Calculated properties

In the lab, AgTlTe (Pnma) shows a volume of 27.44 Å³/atom (diffraction). PBEsol gives AgTlTe (P4/nmm) an atomic volume of 27.9 Å³/atom.
PBEsol gives Cu2In2TeS3 (C2) an atomic volume of 22.7 Å³/atom.
PBEsol predicts that ZrPd (P4/nmm) (on the lattice of TaPd) (remark: without LO-TO splitting) has a maximum zone-center phonon frequency (no LO-TO splitting) of 252 cm⁻¹.
WC gives HfCoP (P-62m) a near-Fermi-level density of states (DOS, window half-width ≈ 0.2 eV) of 0.588 states/eV per atom.
PBEsol gives Ir2CoNi (C2/m) (-0.75% uniaxial strain along [100]) an atomic volume of 12.4 Å³/atom.
SOGGA predicts that InCu (P63/mmc) (10 GPa) has an atomic volume of 16.5 Å³/atom.
As measured, ZnS (cubic, F-43m) has a band gap of 3.67 eV (298 K). optB86b-vdW+U predicts that 15R-zinc(II) sulfide has a computed band gap of 2.45 eV.
PET-OMat-S (machine-learned potential) predicts that Mn3N (P-6m2) has an atomic volume of 9.3 Å³/atom.
rVV10 predicts that ScBi3Se6 (R3m) has an electron effective mass of 0.17 m_e.
PET-OMat-S (machine-learned potential) predicts that B3Al2As4Sb (R3m) has a Hill shear modulus of 55.53 GPa, a VRH Young's modulus of 137.3 GPa, a stiffness matrix element C11 of 158.8 GPa, a stiffness matrix element C12 of 42.50 GPa, a stiffness matrix element C13 of 44.57 GPa and a stiffness matrix element C33 of 205.1 GPa.
rVV10 gives TaSe2 (P-6m2) (-3% biaxial strain in the (0001) plane) (remark: without LO-TO splitting) a maximum zone-center phonon frequency (no LO-TO splitting) of 268 cm⁻¹.
r2SCAN gives NiSn (P63/mmc) (+0.75% uniaxial strain along [0001]) a near-Fermi-level density of states (DOS, window half-width ≈ 0.2 eV) of 0.502 states/eV per atom, an avg. Fermi velocity v_F of 7.267 10⁵ m/s, an energy relative to the unstrained structure of 0.388 meV/atom and a σ_uniaxial (tensile > 0) of 1.022 GPa.
PBEsol predicts that Rb2NbMnF6 (Fm-3m) has an enthalpy of formation of -2.38 eV per atom.
HISS gives LaNiSn (P4/nmm) a near-Fermi-level density of states (DOS, window half-width ≈ 0.2 eV) of 0.448 states/eV per atom.
PET-MAD-S 1.6 (machine-learned potential) gives Li4AuCl3 (Pm-3m) (remark: without LO-TO splitting) a maximum zone-center phonon frequency (no LO-TO splitting) of 306 cm⁻¹.
PBEsol gives CsAgO2 (Pmmm) (remark: doubtful) a mean electronic dielectric constant ε_∞ of 5.630 and a mean long-wavelength refractive index of 2.373.